First-principles data

With DFT (PBEsol), we obtain for TiHf2C2N (space group I4mm) (-3% uniaxial strain along [110]) a density of states within about 0.2 eV of the Fermi energy of 0.233 states/eV per atom, an energy relative to the unstrained structure of 19.80 meV/atom and a uniaxial stress (tension positive) of -19.48 GPa. With optB86b-vdW, we obtain for Mn3Al (space group I4/mmm, No. 139) (biaxially strained by -2% in the (001) plane) a density of states within about 0.2 eV of the Fermi energy of 1.021 states/eV per atom, an average Fermi velocity of 2.501 10⁵ m/s, a spin polarisation near the Fermi level of -42.94 %, a maximum site-projected spin moment of 2.354 μ_B, an energy relative to the unstrained structure of 3.798 meV/atom and a mean biaxial stress (tension positive) of -2.547 GPa. Calculations on Pt2Si (space group P6_3/mmc, No. 194) with DFT (PBEsol) yield a density of states within about 0.2 eV of the Fermi energy of 0.413 states/eV per atom. With optB88-vdW, we obtain for rock-salt TiN (biaxially strained by +2.25% in the (001) plane) a density of states within about 0.2 eV of the Fermi energy of 0.460 states/eV per atom, an average Fermi velocity of 6.527 10⁵ m/s, an energy relative to the unstrained structure of 18.09 meV/atom and a mean biaxial stress (tension positive) of 12.87 GPa. Calculations on ω-Zr (space group P6/mmm) with DFT (PBE) yield a density of states within about 0.2 eV of the Fermi energy of 0.971 states/eV per atom, an average Fermi velocity of 3.173 10⁵ m/s, a Voigt–Reuss–Hill shear modulus of 44.79 GPa, a Young's modulus E in the Hill approximation of 116.2 GPa, a second-order elastic constant C11 of 164.8 GPa and a second-order elastic constant C12 of 72.11 GPa. Experiment gives Zr (P6/mmm) a shear modulus of 45.1 GPa (ultrasonic interferometry at 6.9-10.9 GPa) and a Young's modulus of 118.3 GPa (ultrasonic velocities). Calculations on Sn3AlN (space group Pm-3m, No. 221) with DFT (PBEsol) yield a density of states within about 0.2 eV of the Fermi energy of 0.488 states/eV per atom. Calculations on Y2Ag2MgSn (space group P3m1, No. 156) with DFT-LDA yield a density of states within about 0.2 eV of the Fermi energy of 0.865 states/eV per atom. Calculations on PtSi4 (space group P4/nbm, No. 125) (uniaxial [100] strain of -4.5%, laterally clamped) with DFT (PBE) (remark: doubtful: the k-mesh, or the interpolation on it, may be too coarse) yield a density of states within about 0.2 eV of the Fermi energy of 0.291 states/eV per atom.